First-principles data

* Hf₂N₂S (space group P6₃/mmc): GGA-PBE calculated bandgap 0.97 eV
* PdPtCo₂O₄ (space group C2/m): LDA d_min(Co–first shell) 1.862 angstrom, maximum first-shell bond length around cobalt 1.871 angstrom
* ordered In₀.₅Al₀.₅P (space group P4̄m2), -1% [001] uniaxial strain: MACE-MPA-0 (machine-learned potential) lowest zone-center optical phonon frequency (negative if imaginary) 110.1 cm-1
* monoclinic LiYO2 (space group P21/c): GGA-PBE average volume per atom 13.2 A^3/atom; vs expt.: volume = 12.87 Å³/atom (diffraction)
* PbHgSe₂ (space group P4̄m2): MS2 enthalpy of formation -0.19 eV/atom
* VCrCl₆, two-dimensional (2D) nanosheet: revPBE work function φ 5.75 eV
* BaCO₃ (space group P6₃/mmc): GGA-PBEsol calculated bandgap 3.78 eV
* CdGeSeTe (space group R3m): GGA-PBE theoretical density 6.285 g/cm³, avg. NN distance rNN 2.863 angstrom, unit-cell parameter a 4.194 angstrom, length of lattice vector c 20.38 angstrom, average Ge-site bond length (6 nearest neighbors) 2.946 angstrom
* SbAl₅PAs₅ (space group Cm): MACE-MPA-0 (machine-learned potential) GH 21.68 GPa, polycrystalline Young's modulus (Hill) 58.98 GPa, Poisson's ratio (Voigt–Reuss–Hill average) 0.360, longitudinal wave velocity of the polycrystalline aggregate 5.072 km s⁻¹, S-wave velocity of the polycrystalline material 2.370 km s⁻¹, ΘD (elastic) 276.4 K
* CoPt4Ni3 (space group P4mm): GGA-PBEsol net magnetic moment μ 0.68 Bohr magnetons per atom
* HfAu (space group Pm3̄m): GGA-PBEsol average volume per atom 19.0 A^3/atom
* BiInGa₂O₆ (space group P3̄m1): GGA-PBEsol theoretical density 7.453 g/cm³, avg. NN distance rNN 2.012 angstrom, unit-cell parameter a 3.428 angstrom, length of lattice vector c 12.24 angstrom, average Bi-site bond length (6 nearest neighbors) 2.345 angstrom
* TiFe (space group Pm3̄m): TPSS density of electronic states g(E) within roughly 0.2 eV on either side of the Fermi level 0.243 states/eV per atom, ⟨vF⟩ 5.013 10⁵ m/s
* half-Heusler YPtSb: AM05 enthalpy of formation -1.21 eV/atom
* CrNbF6 (space group I4/mmm), +1.5% biaxial strain in the (001) plane: MACE-MPA-0+D3(BJ) (machine-learned potential) average volume per atom 18.3 A^3/atom; vs expt.: unstrained CrNbF6 (I4/mmm): volume = 16.22 Å³/atom (293 K, diffraction)
* ordered Cd₀.₅Zn₀.₅Te (space group R3m), under an applied pressure of 2 GPa: bond-order (force field) average volume per atom 29.3 A^3/atom